First-principles data

* cuprite-type Ag2O: PBE0 computed Eg (direct) 1.977 eV [expt.: band gap 1.46 eV]
* CuIn intermetallic in R-3m, rhombohedral: DFT (LDA) density of states within about 0.2 eV of the Fermi energy 0.404 states/eV per atom
* PbTaO3 in Pm-3m, at 20 GPa: DFT-r2SCAN density of states within about 0.2 eV of the Fermi energy 0.388 states/eV per atom
* SiO2 in Cm, monoclinic: DFT-PBE min. NN distance for Si 1.614 Å
* Ru, -3% biaxial strain in the (10-10) plane: PET-OMAD-S (machine-learned potential) min. optical phonon freq. at Γ (imag. as negative) 217.7 cm^-1
* magnesium mercury sulfide (MgHg2S3) in P3m1, trigonal: DFT-PBEsol computed band gap Eg 0.2 eV
* Rh6B2Sn5 in P-62m: SevenNet-l3i5 (machine-learned potential) atomic volume 17 Å³/atom [expt.: volume 15.92 Å³/atom (diffraction)]
* Zr2CTe2 in I4/mmm, tetragonal: rev-vdW-DF2 formation energy -0.5 eV/atom
* strontium manganese aluminum oxide (Sr3MnAlO6) in C2/c, monoclinic: PBE+U a 8.608 Å, b-axis lattice constant 9.737 Å, unit-cell parameter c 7.335 Å, angle β between the conventional lattice vectors a and c 93.00 °
* lithium niobium silver oxide (LiNb2AgO6) in R32, rhombohedral, -1% uniaxial strain along [0001]: HSE06@PBE computed band gap Eg 3.4 eV
* rock-salt CdTe, -2.25% uniaxial strain along [110]: DFT-PBEsol computed band gap Eg 0.0 eV [expt.: unstrained CdTe (phase not stated): band gap 1.5 eV (bulk crystal)]
* beta-AgBiSe2, +2.4% biaxial strain in the (11-20) plane: SevenNet-0 (machine-learned potential) atomic volume 26 Å³/atom [expt.: unstrained AgBiSe2 (R-3m): volume 24.77 Å³/atom (diffraction)]